Computed values

crystal	space group	theory	mean atomic volume [Å³/atom]	observed
AlSe₄S₂Br₃	No. 2	r2SCAN+D4	32.3	-
TiAs₂S₅	No. 5	r2SCAN+rVV10	21.6	-
TlGa4As2P3	C2	r2SCAN+rVV10	22.2	-
K₂CaZrSe₄	No. 13	r2SCAN+rVV10	27.6	-
Ca₂Pd₂Ag	No. 71	r2SCAN meta-GGA	21.8	-
HfVMoN	No. 129	r2SCAN meta-GGA	13.3	-
L12 PaIr₃	-	r2SCAN meta-GGA	16.8	volume = 16.57 Å³/atom (diffraction)
Li₅Fe₃N₄	No. 121	r2SCAN meta-GGA	9.4	-
Li₃ZnAlS₄	No. 7	r2SCANh	18.4	-
AcMnO₃	No. 74	r2SCAN+U	12.6	-
KNa₂VO₄	No. 31	DFT (PBE)	16.6	-
Heusler Pd2HfAl	Fm-3m	r2SCAN meta-GGA	16.3	-
CaCuO(PO₄)	No. 15	r2SCAN meta-GGA	11.3	-
K₃U₄O₁₃	No. 63	r2SCAN+U	15.2	-
HfTiN₂	No. 129	r2SCAN meta-GGA	10.7	-
Y₅NiGaPb	No. 69	r2SCAN meta-GGA	26.1	-
CsC₂N₂I₃	No. 59	r2SCAN+rVV10	30.3	-
CH2P2Cl4	C2	r2SCAN+D4	23.4	-
Ho₂CoPa₄O₁₄	No. 5	r2SCAN+U	12.6	-
BiSnI₂	No. 166	r2SCAN meta-GGA	42.2	-
Fe₈Si₃O₁₆	No. 1	r2SCAN+U	10.8	-
NdMg2Pt3In3	Amm2	r2SCAN meta-GGA	20.8	-
Rb2CaH4	I4/mmm	DFT (PBE)	21.6	volume = 21.57 Å³/atom (diffraction)
LiRh₂Bi₆	No. 148	r2SCAN+D4	25.7	-
RaMnFe2O6	Cm	r2SCAN meta-GGA	14.6	-
BaNiS2	Cmcm	r2SCAN meta-GGA	23.5	BaNiS2 (P4/nmm): volume = 21.82 Å³/atom (diffraction)
MoBAs₂O₉	No. 103	r2SCAN+U	12.3	-
KSrRuO4	P4/nmm	r2SCAN meta-GGA	14.0	-
Ta5C2S4	P3m1	DFT (PBE)	17.9	-
LaRuGeH	No. 129	r2SCAN meta-GGA	17.3	-
Fe₂CoIr	No. 44	r2SCAN+rVV10	12.4	-
Zr₂NiAl₄Si₂	No. 139	DFT (PBE)	16.5	-